First-principles data

| compound | symmetry | expt. | functional | volume per atom [Å^3/atom] |
|---|---|---|---|---|
| Ta2NbRu | P4/mmm | - | r²SCAN | 17 |
| Mn2Ti2O7 | C2/m | - | r2SCAN+U | 12 |
| Mg4Ga | Imma | - | r²SCAN | 21 |
| ZrTaVO6 | P42nm | - | r2SCAN+U | 12 |
| Ru5ZnAl6 | Immm | - | r²SCAN | 13 |
| C6H4Cl2N2Ni | Pnma | volume 13.18 Å³/atom (298 K, diffraction) | r2SCAN+rVV10 | 13 |
| KIn(SO4)2 | C2/m | - | r²SCAN | 15 |
| CaIrPd | Imma | - | r²SCAN | 18 |